Computed values

[r²SCAN] Ta2Ca2O6F [Fd-3m]: volume = 13 Å³/atom [experimental value: volume = 12.86 Å³/atom (diffraction)]
[r²SCAN] MnFe2B4 [Immm], (114) surface: surface energy = 2.2 J/m2
[HSE06] In2BaTe4 [Cccm]: computed E_g (direct) = 1.84 eV, computed E_g^SOC = 1.40 eV
[r²SCAN] zinc selenate (ZnSeO4) [F-43m]: enthalpy of formation = -0.9 eV/atom [experimental value: ZnSeO4 (phase not stated): formation enthalpy = -674 kJ/mol]